DFT results

| formula | symmetry | case | theory | volume [Å³ per atom] | expt. |
|---|---|---|---|---|---|
| AlGa₂O₆Sc | Cm, No. 8 | pressurized to 2.5 GPa | SevenNet-0+D3(BJ) (machine-learned potential) | 10 | - |
| SnGa4Se7 | Pc | - | PET-OMAD-S (machine-learned potential) | 26 | volume 26.25 Å³/atom (293 K, diffraction) |
| PtSiZr | F-43m, No. 216 | ε_biax = -0.5% in the (001) plane | PET-MAD-S 1.6+D3(BJ) (machine-learned potential) | 19 | unstrained PtSiZr (Pnma): volume 16.17 Å³/atom (295 K, diffraction) |
| Ni₃Pd | P-6m2, No. 187 | - | PET-OMat-S (machine-learned potential) | 12 | - |
| O3-NaCoO2 | R-3m | at 5 GPa | DFT (PBE) | 9 | - |
| WMoCo6 | P-6m2 | +2% uniaxial strain along [11-20] | DFT (PBE) | 12 | - |
| hafnia (HfO₂) | P-3m1, No. 164 | - | PBE+D3(BJ) | 14 | HfO2 (P21/c): volume 11.53 Å³/atom (diffraction) |
| As₂GaN₃ | Pm, No. 6 | - | PET-MAD-S 1.6 (machine-learned potential) | 14 | - |
| ordered Si₁.₅Ge₀.₅C | P3m1, No. 156 | - | DFT (PBE) | 13 | - |
| N₂TiW | R-3m, No. 166 | pressurized to 3 GPa | r2SCAN+rVV10 | 10 | - |
| Ga7AlN8 | P3m1 | +2% biaxial strain in the (0001) plane | GFN1-xTB (tight binding) | 13 | - |
| BiInLuRh₂ | I4mm, No. 107 | - | PET-OMat-S (machine-learned potential) | 24 | - |
| ordered Cd₀.₅Hg₀.₅S₀.₈₇₅Se₀.₁₂₅ | Pm, No. 6 | ε_biax = +0.5% in the (001) plane | DFT (PBEsol) | 26 | - |
| Al₂O₅Sn | Cmcm, No. 63 | - | DFT (PBEsol) | 11 | - |
| C₃Si₂Sn | P6₃mc, No. 186 | - | DFT (r2SCAN) | 12 | - |
| O₅TaV | I4mm, No. 107 | pressurized to 4 GPa | DFT (PBE) | 17 | O5TaV (Pnma) at ambient pressure: volume 16.19 Å³/atom (diffraction) |